Calculated properties

Formula & Symmetry & System & lab value & Method & Remark & Result \\
\hline
tetragonal RuRh$_2$Co (110) surface & P4/mmm, No. 123 & 3.7 Å film & - & MACE-MPA-0 (machine-learned potential) & - & specific surface energy 2.28 J/m² \\
tetragonal NiCuZnAl (110) surface & P4mm, No. 99 & 6.1 Å film & - & r²SCAN-L & doubtful & average DOS within approximately ±0.2 eV of the Fermi level 0.387 states/eV per atom \\
Co6Al5Ga3 & Pm & - & - & HISS & - & calculated E$_{gap}$ 0.00 eV \\
tetragonal K$_2$MgSnS$_4$ & I-42m, No. 121 & - & - & DFT-r2SCAN & - & ρ 2.893 g/cm³; mean NN distance 2.643 Å; a 7.807 Å; length of lattice vector c 6.581 Å; average distance from K to its 10 nearest neighbors 3.337 Å \\
orthorhombic BaNiGe & Pnma, No. 62 & antimony substitutional on germanium, 1 in 8 & - & DFT-PBEsol & - & average DOS within approximately ±0.4 eV of the Fermi level 0.588 states/eV per atom \\
trigonal Y$_3$RhPd$_2$Sn$_3$ & P31m, No. 157 & cadmium substitutional on tin, 1 in 9 & - & DFT-r2SCAN & - & a 7.636 Å; length of lattice vector c 3.815 Å; average distance from the impurity site to the 12 nearest atoms 3.164 Å; ΔV/V (per-atom volumes) 0.028 % \\
orthorhombic In$_3$Ga$_5$Sb$_8$ & Pmm2, No. 25 & arsenic substitutional on antimony (site 2 of 6), 1 in 16 & - & DFT-PBEsol & - & calculated HOMO-LUMO gap 0.028 eV \\
monoclinic Cd$_4$ZnS$_3$Se$_2$ (010) surface & Cm, No. 8 & 6.2 Å film & - & BEEF-vdW & - & ionization potential (IP) 6.04 eV \\
hexagonal Hf$_2$TlC (10-10) surface & P6$_3$/mmc, No. 194 & 8.6 Å film & - & DFT-HSE06 & doubtful: it includes the strain energy of another functional's geometry & specific surface energy 2.41 J/m² \\
Ba3Nb2S7 & I4/mmm & neutral S interstitial, 24-atom cell & - & DFT-r2SCAN & - & average DOS within approximately ±0.4 eV of the Fermi level 0.262 states/eV per atom \\
Sc3URe8 & P3m1 & - & - & DFT-HSE06 & doubtful: it includes the strain energy of another functional's geometry & alloy formation enthalpy from the P63/mmc parent compounds URe$_2$ and ScRe$_2$ -9.695 meV atom⁻¹ \\
Tl2MnSiSe4 & I-42m & neutral Si vacancy, 32-atom cell & - & HISS & not the ground state; doubtful & calculated widest gap in the density of states around E$_F$ 0.266 eV \\
BaCa2Mg2In2 & R-3m & (11-20) surface, 5.1 Å film & - & DFT-r2SCAN & - & mean NN distance 3.075 Å; film thickness measured between the outermost atomic centers 3.304 Å; minimum interatomic distance 2.862 Å \\
YRhPtSi2 & Cmme & Zr substituting for Y, 1 in 6 & - & DFT-HSE06 & - & average DOS within approximately ±0.4 eV of the Fermi level 0.279 states/eV per atom \\
orthorhombic MoCr (010) surface & Cmmm, No. 65 & 8.5 Å film & - & PET-OMat-S (machine-learned potential) & - & specific surface energy 2.69 J/m² \\
monoclinic CsAgAu$_2$Se$_2$ & C2/m, No. 12 & neutral vacant cesium site, 36-atom cell, from the pure elements & - & DFT-HSE06 & doubtful: it includes the strain energy of another functional's geometry & E$_f$ 3.61 eV \\
NiIn2GeO6 & R3 & Al substituting for Ge, 1 in 4 & - & DFT-r2SCAN & - & energy of substitution -2.22 eV \\
ilmenite-type magnesium metagermanate (10-11) surface & - & 16.4 Å film & bulk MgGeO3 (Pbca): optical gap 5.68 eV (polycrystal, 295 K, diffuse reflectance) & TASK & - & calculated E$_{gap}$ 4.52 eV \\
ZrFe4Si2 & P42/mnm & (001) surface, 7.3 Å film & - & DFT-HSE06 & doubtful: it includes the strain energy of another functional's geometry & specific surface energy 2.01 J/m² \\
monoclinic Pt$_5$PdAg$_2$ & C2/m, No. 12 & neutral palladium antisite on the silver site, 32-atom cell & - & DFT-r2SCAN & - & average displacement of first-nearest-neighbor atoms away from the defect site -0.015 Å; maximum displacement of a host atom from its unrelaxed position 0.032 Å \\
monoclinic HgGeSe (100) surface & P2$_1$/m, No. 11 & 3.9 Å film & - & HISS+SOC & - & ionization potential (IP) 5.29 eV \\
monoclinic Ca$_2$Ir$_2$Al$_3$ & C2/m, No. 12 & neutral calcium antisite on the aluminum site (next to 2 Al and 4 Ir), 28-atom cell & - & DFT-r2SCAN & - & average displacement of first-nearest-neighbor atoms away from the defect site 0.155 Å; maximum displacement of a host atom from its unrelaxed position 0.213 Å \\
tetragonal Sr$_2$Au$_4$Al$_3$Ge & P-4m2, No. 115 & arsenic substitutional on germanium, 1 in 4 & - & r²SCAN+SOC & - & average DOS within approximately ±0.4 eV of the Fermi level 0.401 states/eV per atom \\
RuRh$_8$ & - & (100) surface slab, about 8 Å thick ({110} on the underlying cubic axes), with Co for the outermost Rh & - & DFT-PBEsol & - & workfunction 4.62 eV \\